Formula & Space group & System & measured & Theory & V/N [Å³/atom] \\
\hline
CdHgSTe & Pmm2 & -0.8% biaxial strain in the (001) plane & - & r2SCAN+rVV10 & 29.5 \\
InSbSe3 & Cm & - & - & BEEF-vdW & 29.1 \\
Ti6PtPd & Pm-3 & - & - & EAM (force field) & 17.4 \\
CeOBr & P4/nmm & - & - & PBEsol+U & 20.5 \\
ordered Ga0.8Al0.2Sb0.6As0.4 & Imm2 & - & - & PBEsol & 26.2 \\
YAlCO & P63mc & - & - & TPSSh & 13.4 \\
tetragonal CoFe & - & - & CoFe (Pm-3m): volume 11.66 Å³/atom (diffraction) & PET-OMat-S (machine-learned potential) & 10.2 \\
CaRhNiGa2 & I-4m2 & - & - & SevenNet-l3i5 (machine-learned potential) & 18.0 \\
InSnI2Br & Cm & - & - & r²SCAN & 40.8 \\
MgSnGe2O6 & R3 & - & - & vdW-DF3-opt2 & 13.2 \\
RbRhTe2 & R-3m & - & - & PBEsol & 28.5 \\
MnCo2AgN & P4/mmm & - & - & r2SCAN+rVV10 & 11.5 \\